Simulation summary

Q: What does r2SCAN give for IrCuMgGa (I-4m2)?
A: The volume is 14.0 Å³ per atom.

Task: estimate the PBEsol result for ZrPt3 (I4/mmm).
Answer: volume 16.1 Å³ per atom
In experiments on ZrPt3 (Pm-3m), the volume is 15.88 Å³/atom (diffraction).